Ni$_7$Cu$_2$ [P$\bar{6}$2m] by WC → magnetic moment 0.39 μB per atom
Fe$_6$CoPt$_2$Ni$_3$ [P4mm] by r2SCAN meta-GGA → DOS within ~0.4 eV of E$_F$ 0.663 states/eV per atom, spin polarization ratio near the Fermi energy -56.11 %, largest local magnetic moment (spin contribution) 3.092 μ_B
bcc Nb, biaxial ε$_∥$ = +0.8%, (110) plane by MACE-MPA-0 (machine-learned potential) → volume 18.3 Å³/atom [experimental value: unstrained Nb (Im-3m): volume 18.07 Å³/atom (diffraction)]
tetragonal PbO by rVV10 → harmonic mean of the directional hole effective masses 3.092 m_e
TiVB$_6$ [Cm] by GGA-PBEsol (remark: without LO-TO splitting) → highest-frequency Γ mode without LO–TO splitting 854 cm-1
LaInGa [P63/mmc] by DFT-LDA → calculated band gap 0.00 eV
urea phase IV (CH$_4$N$_2$O), at 0.5 GPa by rVV10 (remark: doubtful) → volume 7.8 Å³/atom
Ga2Si2O7 [C2/m], -1.2% uniaxial strain along [001] by PET-OMat-S (machine-learned potential) → volume 10.7 Å³/atom
Ta2O5 [C2/m], +1.6% uniaxial strain along [001] by evGW@r2SCAN → calculated band gap 6.02 eV [experimental value: unstrained Ta2O5 (phase not stated): band gap 4.0 eV (approximate)]
HfSn$_2$Se$_6$, two-dimensional (2D) nanosheet by GGA-PBEsol (remark: doubtful: the gap is so narrow that the bands may be inverted) → harmonic mean of the directional hole effective masses 0.257 m_e
Li$_2$Se$_2$AsPS$_2$ [Pm] by r2SCAN meta-GGA (remark: doubtful: it includes the strain energy of another functional's geometry) → enthalpy of formation -0.67 eV per atom
CsKTeSe [P3m1] by rSCAN → volume 44.6 Å³/atom
ScGa2AlN4 [Pmm2] by HSE06 hybrid DFT → calculated band gap 3.79 eV
Hf2WPt [P4/mmm] by r2SCAN meta-GGA → density ρ 16.87 g cm⁻³, average nearest-neighbour interatomic distance 2.859 Å, a-axis lattice constant 3.337 Å, cell parameter along the c axis 6.503 Å, mean distance between the tungsten site and the 8 closest atoms 2.853 Å
PbGeO$_4$ [Cmmm] by SevenNet-0 (machine-learned potential) → enthalpy of formation -1.16 eV per atom
LiLuTe2 [R-3m] by r2SCAN meta-GGA → average electron effective mass 0.39 m_e